Pd6Ge2As (space group P-62m), (10-10) surface, 11.9 Å film | rev-vdW-DF2 | calculated bandgap: 0.00 eV
Au2Nb2Rh (space group Immm) | HSE06 | calculated bandgap: 0.00 eV
Ir2Lu5(001) (space group C2/c), thickness t = 3.5 Å | HSE06 | calculated bandgap: 0.00 eV
ZnIn5Ga4 (space group C2/m), (100) surface, 8.4 Å film | PBEsol | calculated bandgap: 0.00 eV
Ir3Ti4(0001) (space group P63/m), thickness t = 11.0 Å | r2SCAN | calculated bandgap: 0.00 eV
MoN4Ti4(101) (space group I4/m), thickness t = 10.7 Å | WC | calculated bandgap: 0.00 eV
CuPd2V, (110) film, ≈8 Å thick, Cu → Li substitution at the outermost Cu sites | r2SCAN | calculated bandgap: 0.00 eV
BrHORb2 (space group P21/m) | HSE06 | calculated bandgap: 4.91 eV
UO2F2 (space group R-3m), sheet, 4 layers | HISS | calculated bandgap: 6.43 eV
GeRhTe(001) (space group Pbca), thickness t = 11.5 Å | HSE06 | calculated bandgap: 0.75 eV
Br2Mn (space group P63mc), sheet, number of layers: 3 | HSE06 | calculated bandgap: 3.84 eV [experiment: Br2Mn (P-3m1): band gap = 4.4 eV (film, 1 layer, 1.7 K, scanning tunnelling spectroscopy)]
Co8Fe3Ni2Ru3 (space group Fmm2) | PBEsol | calculated bandgap: 0.00 eV